Calculated properties

LDA+U gives Sr2MnGe2OS6 (P-421m) ((100)-layered antiferromagnetic order) a largest spin moment on one atom of 4.457 μB. DFT (PBEsol) gives SrRuFeO6 (P-31c) (-4.5% equibiaxial strain in (0001)) (remark: doubtful: two programs disagree under PBEsol) a largest spin moment on one atom of 1.735 μB and an energy relative to the unstrained cell of 42.21 meV/atom. DFT-LDA predicts that Rb2FeF5 (P4/mmm) has a largest spin moment on one atom of 4.025 μB. Experiment gives Rb2FeF5 (Pnma) an ordered moment of 3.4 μB (for Fe, extrapolated to low temperature, non-collinear, neutron diffraction). rSCAN predicts that SrVO2H (P4/mmm) has a largest spin moment on one atom of 1.668 μB. When it is measured, the ordered moment is 1.56 μB (for V). r2SCAN+rVV10 predicts that PbFe4As10O22 (P-1) (remark: not the ground state) has a largest spin moment on one atom of 4.084 μB. DFT (PBEsol) gives CrCdO6I (P-31m) a largest spin moment on one atom of 1.328 μB and an energy relative to the P312 order of 156.8 meV/atom. PBEsol+U gives CrGaF6 (P3) a largest spin moment on one atom of 2.944 μB. PBEsol+SOC predicts that Rb2RuI6 (Fm-3m) has a largest spin moment on one atom of 1.157 μB and a largest orbital moment on one atom, in size of 0.274 μB. PBEsol+SOC gives MgNiC2O6 (R-3) a largest spin moment on one atom of 1.576 μB and a largest orbital moment on one atom, in size of 0.135 μB. PBEsol+SOC gives Fe4IrIn5 (P4/mmm) a largest spin moment on one atom of 2.092 μB and a largest orbital moment on one atom, in size of 0.108 μB. DFT-LDA predicts that HfVSnS6 (P3m1) (spins ferromagnetic) has a largest spin moment on one atom of 1.023 μB. r2SCAN meta-GGA predicts that VSn2O6 (P42/mnm) (in the MoSn2O6 lattice) has a largest spin moment on one atom of 1.023 μB and a median energy of the optical transitions of 5.778 eV. HSE06 hybrid DFT predicts that FeVP2O8F2 (P-1) has a largest spin moment on one atom of 4.314 μB. GAM gives beta-Mn2V2O7 (C2/m) (-2.4% biaxial strain in the (001) plane, other dimensions held) a largest spin moment on one atom of 4.475 μB. Experiment gives unstrained Mn2V2O7 (alpha, triclinic, P-1) an ordered moment of 5.19 μB (single crystal, for Mn, 4 K, single-crystal neutron diffraction refinement). optB86b-vdW+U gives GdAgOS (P4/nmm) a largest spin moment on one atom of 6.844 μB. HSE06 hybrid DFT predicts that KCoGaF6 (P312) has a largest spin moment on one atom of 2.771 μB. B3PW91 predicts that α-NiMoO4 (+0.8% equibiaxial strain in (100)) has a largest spin moment on one atom of 1.702 μB. As measured, unstrained NiMoO4 (C2/m) has an ordered moment of 1.62 μB (for Ni, 1.5 K, neutron powder diffraction). HSE06 hybrid DFT predicts that PbPr2Sc2O7 (I4/mmm) has a largest spin moment on one atom of 1.901 μB. r2SCAN+rVV10 predicts that TiVO3 (R3c) has a largest spin moment on one atom of 2.124 μB. HSE06+D3(BJ) predicts that C12H11Cl3CoN6 (P-1) (pressure: 2 GPa) has a largest spin moment on one atom of 2.621 μB. r2SCAN meta-GGA gives SrCu3Ge4O12 (Im-3) (-1% equibiaxial strain in (001)) a largest spin moment on one atom of 0.664 μB, an energy relative to the unstrained cell of 3.115 meV/atom and a mean in-plane stress, positive in tension of -4.868 GPa. r2SCAN meta-GGA predicts that Ba6Ni5O15 (R32) (pressure: 6 GPa) has a largest spin moment on one atom of 1.609 μB. r2SCAN meta-GGA gives Sr2CuF6 (Cmce) (-1% [100] uniaxial strain) a largest spin moment on one atom of 0.748 μB, an energy relative to the unstrained cell of 0.558 meV/atom and a uniaxial stress, positive in tension of -0.994 GPa. DFT (PBEsol) gives Cr5Ir (P4/mmm) (-1.5% equibiaxial strain in (001)) (remark: doubtful) a largest spin moment on one atom of 0.221 μB. r2SCAN+rVV10 gives Cs2InCrCl6 (Fm-3m) (remark: not the ground state) a largest spin moment on one atom of 2.986 μB. HSE06 hybrid DFT predicts that monoclinic perovskite BiMnO3 (C2/c) ((100)-layered antiferromagnetic order) has a largest spin moment on one atom of 4.527 μB. Experimentally, BiMnO3 (monoclinic perovskite, C2) has an ordered moment of 3.2 μB (for Mn, 20 K, neutron powder diffraction). MS2 predicts that Cs2NaVI6 (P-3m1) has a largest spin moment on one atom of 1.911 μB. DFT-LDA gives C12H12Cl4CuN2 (P-1) a largest spin moment on one atom of 0.444 μB. HSE06 hybrid DFT gives Ba2GdSbO6 (P4/mmm) (P4/mmm ordered phase, 67% dissimilar pairs) a largest spin moment on one atom of 6.825 μB. HSE06+D3(BJ) gives VS3 (P-1) a largest spin moment on one atom of 1.176 μB. r2SCAN meta-GGA gives KNiGaF6 (P312) (up-up-down magnetic order) a largest spin moment on one atom of 1.778 μB and an energy relative to the parallel start of -0.193 meV per Ni atom. HSE06 hybrid DFT gives BeMn3Te4 (P-4m2) (remark: not the ground state) a largest spin moment on one atom of 4.543 μB.